## intermetallic YCu [Cmcm, #63]
r2SCAN results
bulk modulus: 70 GPa
lab value: YCu (Pm-3m): bulk modulus 70.1 GPa (single crystal, from measured single-crystal elastic constants)

## CaLuYO$_4$ (calcium lutetium yttrium oxide) [Pnma, #62]
r2SCAN results
bulk modulus: 111 GPa

## ordered W$_{0.5}$Mo$_{0.5}$Se$_2$ [Pm, #6]
r²SCAN+rVV10 results
bulk modulus: 50 GPa

## AgTa$_2$S$_4$ (silver tantalum sulfide) [P6$_3$/mmc, #194]
r²SCAN+rVV10 results
bulk modulus: 83 GPa

## Ta$_2$S (tantalum sulfide) [P4/nmm, #129]
r²SCAN+rVV10 results
bulk modulus: 105 GPa

## HgCd$_2$Se$_3$ (mercury cadmium selenide) [Cc, #9]
r²SCAN+rVV10 results
bulk modulus: 54 GPa

## NaRh$_5$P$_3$ (sodium rhodium phosphide) [Cmcm, #63]
r2SCAN results
bulk modulus: 155 GPa

## Ca$_5$YWO$_5$NF$_6$ [P1, #1]
r²SCAN+rVV10 results
bulk modulus: 102 GPa

## intermetallic NiSn$_4$ [P3$_1$21, #152]
r2SCAN results
bulk modulus: 67 GPa

## NbWB (niobium tungsten boride) [Cmcm, #63]
r2SCAN results
bulk modulus: 292 GPa

## L12 Pt$_3$Cu
r2SCAN results
bulk modulus: 246 GPa

## Li2PbO3 [C2/m]
r2SCAN results
bulk modulus: 84 GPa

## intermetallic Ti$_3$Au$_2$ZnGa$_6$ [P4/mmm, #123]
r²SCAN+rVV10 results
bulk modulus: 131 GPa

## Cs$_2$CaCdCl$_6$ (cesium calcium cadmium chloride) [Fm$\bar{3}$m, #225]
r²SCAN+rVV10 results
bulk modulus: 34 GPa

## HfWN$_2$ (hafnium tungsten nitride) [P6$_3$/mmc, #194]
r2SCAN results
bulk modulus: 297 GPa

## Ca$_2$YMg$_2$Ge$_2$O$_8$(AsO$_4$) [I4$_1$/acd, #142]
r2SCAN results
bulk modulus: 135 GPa